Simulation summary

hexagonal SrAg<sub>3</sub>Ga<sub>2</sub> (P6/mmm) was studied in MS2, where its formation energy per atom equals -0.26 eV/atom.
tetragonal Sc<sub>4</sub>BSb<sub>2</sub> (I4/mmm) (-3% biaxial (100) strain at constant perpendicular cell length) was studied in SevenNet-0 (machine-learned potential), where its strain energy per atom equals 24.46 meV/atom and its avg. in-plane stress (+ = tension) equals -6.402 GPa.
Within GGA-PBEsol, monoclinic Ca<sub>3</sub>V<sub>2</sub>O<sub>8</sub> (C2/m) is found to have a m<sub>e</sub>* of 1.92 mₑ.
monoclinic CaNb<sub>2</sub>O<sub>6</sub> (C2/m) was studied in GGA-PBEsol (remark: without LO-TO splitting), where its highest Γ-point phonon frequency equals 850 cm-1. Experiment gives CaNb2O6 (Pbcn) a highest zone-centre phonon of 904 cm⁻¹ (powder, FT-Raman at room temperature).
fluorite-type PtAl<sub>2</sub> (Fm-3m) was studied in r²SCAN, where its N(E) within ~0.2 eV of E<sub>F</sub> equals 0.376 states/eV per atom and its average Fermi velocity equals 10.41 10⁵ m/s.
orthorhombic Mn<sub>3</sub>CuPtNi<sub>7</sub> (Pmmm) was studied in PET-OMat-S (machine-learned potential), where its polycrystalline shear modulus in the Voigt-Reuss-Hill approximation equals 85.81 GPa, its isotropic Young's modulus in the Voigt–Reuss–Hill (VRH) scheme equals 219.8 GPa, its ν<sub>H</sub> equals 0.281, its polycrystalline P-wave velocity equals 5.372 km/s, its polycrystalline shear wave velocity equals 2.965 km/s and its Debye temperature Θ<sub>D</sub> from the average sound velocity equals 431.7 K.
χ-WCo<sub>3</sub> (+1.2% isotropic strain within the (0001) plane) was studied in GGA-PBEsol, where its ε<sub>zz</sub> (z normal to the (0001) plane) equals -0.707 %.
Cd3HgSe4 (Pm) (-1.2% biaxial strain in the (100) plane) was studied in PBE0, where its calculated E<sub>g</sub> (direct) equals 1.749 eV.
trigonal RbAlSe<sub>2</sub>O<sub>8</sub> (P-3m1) (at 12 gigapascals) was studied in HSE06, where its calculated E<sub>g</sub> (direct) equals 5.565 eV.
orthorhombic Pd<sub>10</sub>Au<sub>2</sub>In<sub>3</sub>Bi (Pmmm) was studied in GGA-PBEsol, where its formation energy per atom equals -0.40 eV/atom.
Within GGA-PBEsol, BeZnGe2N4 (Ama2) is found to have a m<sub>e</sub>* of 0.21 mₑ.
tetragonal CuZrP<sub>2</sub> (P4/nmm) was studied in LDA, where its formation energy per atom equals -0.89 eV/atom.
tetragonal SrMg<sub>2</sub>P<sub>2</sub> (I4/mmm) was studied in GGA-PBEsol, where its m<sub>e</sub>* equals 0.27 mₑ.
Within LDA, trigonal Mo<sub>3</sub>NbAl<sub>2</sub>N<sub>2</sub> (P3m1) (remark: doubtful: it includes the strain energy of another functional's geometry) is found to have a formation energy per atom of -0.52 eV/atom.
Within r²SCAN, GeS2 (I-42d) is found to have a m<sub>e</sub>* of 0.87 mₑ.
Within MACE-MPA-0 (machine-learned potential), hexagonal Sc<sub>2</sub>ZrO (P6<sub>3</sub>/mmc) is found to have a formation energy per atom of -1.54 eV/atom.
Within LDA, tetragonal BaCu<sub>2</sub>Sb<sub>2</sub> (P4/nmm) (remark: doubtful: it includes the strain energy of another functional's geometry) is found to have a formation energy per atom of -0.49 eV/atom.
NbSn2S5Se (P3m1) (-1.5% uniaxial strain along [11-20]) was studied in r²SCAN+rVV10, where its volume per atom equals 22.1 Å^3/atom.
ScWN3 (R3c) was studied in r²SCAN, where its volume per atom equals 11.6 Å^3/atom.
hexagonal Mn<sub>5</sub>Pd (P-62m) was studied in GGA-PBEsol, where its bulk modulus B<sub>0</sub> equals 292 GPa.
trigonal Nb<sub>2</sub>Co<sub>8</sub>NiTa (P3m1) was studied in SevenNet-0 (machine-learned potential), where its minimum optical phonon frequency ω<sub>min</sub> at the Γ point (imaginary modes negative) equals 42.21 cm-1.
In5GaAlN7 (R3m) was studied in PET-MAD-S 1.6 (machine-learned potential), where its minimum optical phonon frequency ω<sub>min</sub> at the Γ point (imaginary modes negative) equals 60.67 cm-1.
Ta2GaSe2 (R-3m) was studied in rev-vdW-DF2, where its formation energy per atom equals -0.42 eV/atom.
AlAg2NaCl6 (R3) was studied in r²SCAN, where its volume per atom equals 22.2 Å^3/atom.